{"compound": "AgCuO4Sc2", "space_group": "P-6m2, No. 187", "method": "hybrid DFT (HSE06)", "bulk elastic modulus [GPa]": 139}
{"compound": "half-Heusler TiCoAs", "space_group": "F-43m", "method": "PET-OMat-S (machine-learned potential)", "bulk elastic modulus [GPa]": 155}
{"compound": "alpha-O", "system": "initial space group C2/c", "method": "rVV10", "bulk elastic modulus [GPa]": 5, "expt.": "bulk modulus = 3.6 GPa (at 8 K, from the isothermal compressibility)"}
{"compound": "Mn4Mo5V", "space_group": "P4/mmm, No. 123", "method": "DFT-PBEsol", "bulk elastic modulus [GPa]": 278}
{"compound": "Cs3NaO8", "space_group": "C2/m", "method": "DFT (r2SCAN)", "bulk elastic modulus [GPa]": 25}
{"compound": "L12 InSc3", "method": "DFT (r2SCAN)", "bulk elastic modulus [GPa]": 64}
{"compound": "AlMn5Si2", "space_group": "I4/mmm, No. 139", "method": "MACE-MPA-0 (machine-learned potential)", "bulk elastic modulus [GPa]": 142}
{"compound": "AsLaPd", "space_group": "P-6m2, No. 187", "method": "DFT-PBEsol", "bulk elastic modulus [GPa]": 103}
{"compound": "Ba4Bi2N2PbSr", "space_group": "Cmmm, No. 65", "method": "SevenNet-0 (machine-learned potential)", "bulk elastic modulus [GPa]": 37}
{"compound": "CaGeNi2Si", "space_group": "P4/nmm, No. 129", "system": "in the unit cell of CaPt2GeSi", "method": "MACE-MPA-0 (machine-learned potential)", "bulk elastic modulus [GPa]": 47}
{"compound": "BiSb", "space_group": "R3m", "method": "vdW-DF-C09", "bulk elastic modulus [GPa]": 40}
{"compound": "BaCuH6Ti", "space_group": "F-43m, No. 216", "method": "PET-OMat-S (machine-learned potential)", "bulk elastic modulus [GPa]": 48}
{"compound": "AuOSeY", "space_group": "Cmme, No. 67", "method": "SevenNet-l3i5 (machine-learned potential)", "bulk elastic modulus [GPa]": 82}
{"compound": "Mn2NiW", "space_group": "P4/mmm, No. 123", "method": "MACE-MPA-0 (machine-learned potential)", "bulk elastic modulus [GPa]": 196}
{"compound": "Hf7O16Pb2", "space_group": "R-3, No. 148", "method": "SevenNet-0 (machine-learned potential)", "bulk elastic modulus [GPa]": 180}
{"compound": "CIN", "space_group": "R3m, No. 160", "method": "r2SCAN+D3(BJ)", "bulk elastic modulus [GPa]": 11}